First-principles data

CoPt7Ge4 (Pm), +1% biaxial strain parallel to (001) by GGA-PBEsol => density of states within about 0.4 eV of the Fermi energy 0.391 states/eV per atom, strain energy per atom 1.613 meV/atom, direction-averaged in-plane stress σ_ip (positive for tension) 1.865 GPa
Rh2HgGa (P42/mmc) by r²SCAN => cell volume per atom 15.3 Å^3/atom
CeFe2Zn3 (P6/mmm) by MS-B86bl (remark: doubtful) => net spin moment 0.00 μ_B/atom
ordered Mg0.5Cd0.5Se (P4/mmm) by BEEF-vdW => cell volume per atom 22.9 Å^3/atom
Au7AgCuSn3 (Imm2), uniaxially strained by +2.4% along [010] by HSE => density of states within about 0.4 eV of the Fermi energy 0.263 states/eV per atom
Rb2LiNiF6 (Fm-3m), nonmagnetic calculation by r²SCAN => density of states within about 0.4 eV of the Fermi energy 0.520 states/eV per atom
Sc3NiZn2 (P4/mmm) by LDA => E_form -0.41 eV/atom
CrMnPt6 (P4/mmm), -1% biaxial strain in the (110) plane by SevenNet-0 (machine-learned potential) => cell volume per atom 15.2 Å^3/atom
LuCoGa5 (P4/mmm), [110] axis strained by +1.6%, remaining dimensions unchanged by r²SCAN => density of states within about 0.2 eV of the Fermi energy 0.263 states/eV per atom, strain energy per atom 2.222 meV/atom, longitudinal stress in uniaxial tension (+) or compression (−) 2.671 GPa
KCrTeO6 (P312), 5 GPa by mTASK (remark: doubtful) => m_e* 4.23 m0
Ni4Au2CuAgPb8 (C2/m), 1 GPa by MACE-MPA-0 (machine-learned potential) => cell volume per atom 21.9 Å^3/atom
WCo3Si5 (I-4m2) by GGA-PBEsol => cell volume per atom 13.1 Å^3/atom
Ba2Sr2Se3Te (Pmmm), +2% biaxial strain in the (001) plane by HSE => distance from barium to the furthest atom in its first coordination sphere 3.395 Å, (001) out-of-plane strain -1.360 %
Y2OsPt3Si4 (P-4m2), -1.2% biaxial strain parallel to (001) by r²SCAN-L => density of states within about 0.2 eV of the Fermi energy 0.317 states/eV per atom
TiRhCoCu (Pmmm) by mBEEF => calculated bandgap 0.00 eV
wurtzstannite Cu2HgGeS4, 8 GPa by SevenNet-l3i5 (machine-learned potential) => cell volume per atom 18.6 Å^3/atom; vs measured: Cu2HgGeS4 (I-42m) at ambient pressure: volume = 19.84 Å³/atom (diffraction)
Sr5MoCr4O15 (P1) by r²SCAN => net spin moment 0.00 μ_B/atom
21R-carborundum by GFN1-xTB (tight binding) => cell volume per atom 11.3 Å^3/atom; vs measured: SiC (P3m1): volume = 10.34 Å³/atom (diffraction)
FePt2Ge (Fm-3m) by GGA-PBEsol => ρ_calc 14.94 g cm⁻³, average nearest-neighbor distance ⟨d_NN⟩ 2.656 Å, cell length a 6.133 Å, avg. NN distance at the Pt site (8 neighbors) 2.656 Å
SbAs3Te6 (P21/m) by HSE => cell length a 11.88 Å, cell length b 4.072 Å, lattice parameter c 13.76 Å, ρ_calc 5.737 g cm⁻³, average nearest-neighbor distance ⟨d_NN⟩ 2.715 Å, interaxial angle β in the conventional cell 104.7 °
AgCuHgGeTe4 (I-4), uniaxially strained by +0.8% along [110] by HSE => calculated min. direct gap 0.195 eV
Zr4Rh4SbAs3 (P-43m) by HSE => m_e* 0.33 m0
Mn5Pt (Cmmm) by MACE-MPA-0 (machine-learned potential) => compression modulus 97 GPa
Mg2Ni2Si3 (C2/m) by r²SCAN => minimum first-shell distance around Si 2.297 Å, distance from silicon to the furthest atom in its first coordination sphere 2.981 Å
RbKCdTe (F-43m) by HSE => compression modulus 14 GPa
ScMn2In4 (I4/mmm) by r²SCAN+rVV10 => E_form -0.16 eV/atom
Ba2TiTaO6 (Fm-3m) by revTPSS => cell volume per atom 13.4 Å^3/atom
MgWMn2B4 (Pmmm) by r²SCAN => ρ_calc 7.804 g cm⁻³, average nearest-neighbor distance ⟨d_NN⟩ 1.999 Å, cell length a 2.953 Å, cell length b 2.976 Å, lattice parameter c 8.747 Å, avg. NN distance at the W site (12 neighbors) 2.346 Å
Cr2ZrTiN4 (C2/m), parallel spins by LDA (VWN) => density of states within about 0.4 eV of the Fermi energy 0.425 states/eV per atom, spin polarization P close to the Fermi level -1.51 %, largest atomic spin magnetic moment 1.954 Bohr magnetons
RbKCu4Cl4I2 (Pm), +1.5% biaxial strain in the (100) plane by GLLB-SC => calculated min. direct gap 4.451 eV
La2MoO6 (I-42m), 3 GPa by GGA-PBEsol (remark: doubtful) => m_e* 1.97 m0
Sc5AgS8 (F-43m), +0.5% biaxial strain parallel to (111) by revPBE0 => calculated bandgap 3.19 eV